* SrAl4O7 (C2/c), +2% strain along [010], no Poisson relaxation: DD-r2SCANH theoretical smallest direct gap 7.549 eV; vs experiment: SrAl4O7 (C2/c): optical gap 5.11 eV (powder, doped with 15% Dy3+, combustion synthesis, UV absorption)
* AsSI (C2/m), using the SbSI cell parameters: HSE06+D3(BJ) theoretical smallest direct gap 1.937 eV
* AlB4N5 (Imm2): hybrid DFT (HSE06) theoretical smallest direct gap 4.734 eV
* LiNbIrIn (F-43m): revPBE0 theoretical smallest direct gap 2.291 eV
* Ba2ScAgO4 (P4/mmm): hybrid DFT (HSE06) theoretical smallest direct gap 3.361 eV
* HgPb4S5 (R-3m): hybrid DFT (HSE06) theoretical smallest direct gap 1.014 eV, hole effective mass (harmonic mean over directions) 0.318 m0
* TiNBr (R-3m), uniaxial [11-20] strain of -2%: r2SCAN-L theoretical smallest direct gap 1.278 eV
* AgAlS2 (P-4m2), external pressure of 1.5 GPa: r2SCANh theoretical smallest direct gap 2.828 eV; vs experiment: AgAlS2 (I-42d) at ambient pressure: band gap 3.13 eV (single crystal, room-temperature gap)